Simulation summary

Crystal & Space group & Method & Volume [Å³/atom] & measured \\
\hline
In₂Sn & R-3m, rhombohedral & r²SCAN & 27.1 & - \\
Pt₄Zn₃Ga & I4/mmm, tetragonal & r²SCAN & 14.3 & - \\
CaLaCoNbO₆ & Pc, monoclinic & r²SCAN+U & 12.4 & - \\
La₆PtAg & I4/mmm, tetragonal & r²SCAN & 32.0 & - \\
Mg₆PdCu & I4/mmm, tetragonal & r²SCAN & 18.8 & - \\
Na₂Ni(CO₃)(PO₄) & P1, triclinic & r²SCAN+U & 11.9 & - \\
Ba₄Cu₆F₁₉ & I23, cubic & r²SCAN & 14.4 & - \\
Y₆In₂O & Fm-3m, cubic & r²SCAN & 25.4 & - \\
CsRbGeSe₂S & C2/m, monoclinic & r²SCAN+rVV10 & 34.2 & - \\
Co₄SnSe₈ & F-43m, cubic & r²SCAN & 20.9 & - \\
CuAg₂Zn & Imm2, orthorhombic & r²SCAN & 14.9 & - \\
CsAgHgCl₄ & P2₁/m, monoclinic & r²SCAN+rVV10 & 29.2 & - \\
Pt2InGa & Pmmn & r²SCAN & 18.4 & - \\
Mn₃SnO₈ & P6₃mc, hexagonal & r²SCAN+U & 11.0 & - \\
AuGeTe₄ & C2/m, monoclinic & r²SCAN+rVV10 & 26.5 & - \\
KYSeS & R3m, rhombohedral & r²SCAN+rVV10 & 27.0 & - \\
C₂₃H₁₄O₃ & P-1, triclinic & r²SCAN+rVV10 & 9.9 & - \\
Y₃FeGa₃Ge₂ & P-62m, hexagonal & r²SCAN & 19.4 & - \\
Sr₄LaMn₅O₁₃ & Pm, monoclinic & r²SCAN+U & 12.5 & - \\
CsUVBr₆ & P312, trigonal & r²SCAN+U+rVV10 & 39.6 & - \\
C₃H₁₄N₂O₁₁S₂U & P-1, triclinic & r²SCAN+rVV10 & 9.0 & volume 9.16 Å³/atom (150 K, diffraction) \\
LiNpHfS₄ & Imma, orthorhombic & r²SCAN & 24.0 & - \\
ScHfZnAl & P4mm, tetragonal & r²SCAN & 18.4 & - \\
CaY₃Bi₄ & P2/c, monoclinic & r²SCAN+rVV10 & 31.7 & - \\
Mg₅Au₃Zn & P6₃/mcm, hexagonal & r²SCAN & 18.0 & - \\
Ag₂CuMnCl₆ & R3, rhombohedral & r²SCAN+U+rVV10 & 21.8 & - \\
Cs₂NaCu₂Cl₆ & C2/m, monoclinic & r²SCAN+U+rVV10 & 28.0 & - \\
RbGaAl₂Br₈ & R-3, rhombohedral & r²SCAN+rVV10 & 32.6 & - \\
Ni4PdPt3 & P4mm & r²SCAN & 13.0 & - \\
Mg4Pt3 & R-3m & r²SCAN & 17.4 & - \\
MgCu₅Zn₇ & Imm2, orthorhombic & r²SCAN & 13.6 & - \\
SnHCl₃ & P2₁/c, monoclinic & r²SCAN+rVV10 & 26.4 & - \\